First-principles data

Compound & Space group & System & Method & Remark & Result & experiment \\
\hline
vanadium ditelluride & - & nanosheet, 180°-twisted bilayer, Te-on-V stacking & rev-vdW-DF2 & doubtful & near-Fermi-level density of states (DOS, window half-width ≈ 0.2 eV) 0.314 states/eV per atom; DOS spin polarization near E_F -18.79 % & - \\
rhombohedral InAlO3 & R3c & - & SevenNet-l3i5 (machine-learned potential) & - & E_f -2.2 eV/atom & - \\
MoSTe & - & nanosheet, 180°-twisted bilayer, Te-on-S stacking & r2SCAN+D3(BJ) & doubtful & E_vac − E_F 6.0 eV & - \\
SrBaHfSnO6 & P4mm & 1 + 1 superlattice & LDA & - & E_f -3.2 eV/atom & - \\
Ruddlesden–Popper Li2SrTa2O7 & I4/mmm & - & PBEsol & - & calculated bandgap energy 2.1 eV & band gap 3.9 eV (powder, diffuse reflectance) \\
tetragonal TaWSi2C4 & I-4 & periodic 1/1 multilayer & PBE & doubtful: it includes the strain energy of another functional's geometry & E_f 0.3 eV/atom & - \\
PdIr & P-6m2 & 1 + 1 superlattice & PBE & - & E_f 0.2 eV/atom & - \\
TiCoPtCu & Pmmm & - & optB86b-vdW & - & near-Fermi-level density of states (DOS, window half-width ≈ 0.4 eV) 0.351 states/eV per atom & - \\
orthorhombic Pd2Fe2CoPtNi2 & Pmmm & periodic 2/2 multilayer & EAM (force field) & - & V/N 13 Å³/atom & - \\
cubic perovskite lanthanum aluminate & - & - & PBEsol & - & E_f -3.4 eV/atom & La2Al2O6 (R-3c): formation enthalpy -3588 kJ/mol (298 K) \\
NiPdGe2 & Pmn21 & 2 + 2 superlattice & PBE & - & near-Fermi-level density of states (DOS, window half-width ≈ 0.4 eV) 0.334 states/eV per atom & - \\
WSTe & - & sheet, two layers, turned 180°, S over W & HSE06@PBE & doubtful & electron affinity 2.8 eV & - \\
orthorhombic NbReP2 & Pmm2 & - & PBEsol & - & mass density 9.725 g/cm^3; ⟨d_NN⟩ 2.455 angstrom; a-axis length 3.216 angstrom; unit-cell edge length b 3.217 angstrom; c-axis length 5.629 angstrom; mean bond length at the Nb site for 6-fold coordination 2.476 angstrom & - \\
hexagonal WMoCo3Ni3 & P-6m2 & periodic 1/1 multilayer & MACE-MPA-0 (machine-learned potential) & - & stiffness matrix element C44 95.60 GPa; highest zone-center phonon frequency of the computed cell 237.7 cm⁻¹ & - \\
trigonal WMoSeSTe2 & P3m1 & periodic 2/2 multilayer & PBE+D3(BJ) & doubtful: the gap is so narrow that the bands may be inverted & average electron effective mass 0.62 mₑ & - \\
carbon & - & nanosheet & rev-vdW-DF2 & doubtful & E_vac − E_F 4.4 eV & - \\